## ScBrI₂ in P2₁/m
r2SCAN meta-GGA results
formation energy: -1.69 eV per atom

## CdInF₃ in Pm3̄m
G0W0+BSE results
binding energy of the lowest direct exciton: 0.612 eV
energy of the lowest bright exciton: 5.056 eV
refractive index at 589 nm with excitons: 1.861

## NaCl-type strontium oxide
r2SCAN+rVV10 results
highest zone-centre vibration of the computed cell: 320.6 cm⁻¹

## Sn3SeTe2 in P-3m1, on the lattice of Ge3SeTe2
DFT-LDA results
remark: without LO-TO splitting
highest zone-center phonon frequency: 181 cm⁻¹

## SnS in Pnma, +2.4% uniaxial strain along [001]
MS0 results
volume: 25.3 Å³ per atom
experiment: unstrained SnS (Pnma): volume = 24.31 Å³/atom (diffraction)

## Al₂Co₃V in P4/mmm, in the ZrCo₃Al₂ lattice
DFT-LDA results
density of states within about 0.2 eV of the Fermi level: 1.124 states/eV per atom
spin polarisation near the Fermi level: 6.53 %
largest spin moment on one atom: 0.283 μB

## GaInO₃ in Pcca
r2SCAN meta-GGA results
volume: 12.1 Å³ per atom
experiment: GaInO3 (P63/mmc): volume = 11.42 Å³/atom (diffraction)

## CuNi in I4₁/amd, in the AuCu lattice
HSE06 hybrid DFT results
density of states within about 0.2 eV of the Fermi level: 0.310 states/eV per atom
spin polarisation near the Fermi level: -18.72 %
largest spin moment on one atom: 1.057 μB

## Ba₄As₅P₇ in P1
DFT (PBEsol) results
formation energy: -0.65 eV per atom

## In₇N₂P₄As in R3m, -1.5% [112̄0] uniaxial strain
r2SCAN meta-GGA results
lattice constant a: 4.018 Å
lattice constant c: 69.55 Å
density: 5.337 g/cm³
mean distance to the nearest neighbour: 2.391 Å
shortest distance from P to its first shell of neighbours: 2.496 Å
longest distance from P to its first shell of neighbours: 2.550 Å

## HgCd₂SeTe₂ in P1
HSE06 hybrid DFT results
lattice constant a: 15.06 Å
lattice constant b: 4.550 Å
lattice constant c: 6.415 Å
density: 6.340 g/cm³
mean distance to the nearest neighbour: 2.727 Å
mean distance from Cd to its 4 nearest neighbours: 2.779 Å

## SnNa₂MgSSe₃ in Cm
r2SCAN meta-GGA results
density: 3.300 g/cm³
mean distance to the nearest neighbour: 2.552 Å
lattice constant a: 8.182 Å
lattice constant b: 8.294 Å
lattice constant c: 7.893 Å
β of the conventional cell: 120.6 °

## Al₂Zn₄Mg in C2/m
HSE06 hybrid DFT results
remark: doubtful
density of states within about 0.2 eV of the Fermi level: 0.280 states/eV per atom

## Sn3ZnO4 in Amm2, -3% biaxial strain in the (001) plane, other dimensions held
rVV10 results
calculated band gap: 0.53 eV

## ZnVBr₄ in C2/m, in the VCdBr₄ lattice
r2SCAN+D3(BJ) results
lowest optical phonon at the zone centre (negative if imaginary): 64.33 cm⁻¹

## ZrMo2N in P4/nmm
HSE06 hybrid DFT results
bulk modulus: 267 GPa

## SiH₃I in Pmn2₁
HSE06+BSE results
binding energy of the lowest direct exciton: 1.617 eV
refractive index at 589 nm with excitons: 1.891

## Ti4AuGaC2 in P-6m2
SevenNet-0 (machine-learned potential) results
formation energy: -0.78 eV per atom

## Ga₂AuPt₃Mg₄ in C2
HSE12s results
calculated band gap: 0.00 eV

## Pb6S5 in C2/m, +2% biaxial strain in the (001) plane
mBEEF results
density of states within about 0.4 eV of the Fermi level: 0.134 states/eV per atom

## Zn₂Pt₂Ba in I4/mmm, [100]–[001] shear strain: +3.38%
PET-OMAD-S (machine-learned potential) results
energy relative to the unstrained cell: 2.682 meV/atom
shear stress: 1.243 GPa

## BiK₂LiF₆ in R3̄
PET-MAD-S 1.6 (machine-learned potential) results
lowest optical phonon at the zone centre (negative if imaginary): -38.00 cm⁻¹

## Ga₂Ag₂Te₃S in C2
HSE06 hybrid DFT results
mean distance from S to its 4 nearest neighbours: 2.455 Å
mean distance from Te to its 4 nearest neighbours: 2.719 Å

## Hf2Ta3N4 in P-3m1, on the lattice of Hf2Zr3N4
r2SCAN meta-GGA results
density of states within about 0.2 eV of the Fermi level: 0.359 states/eV per atom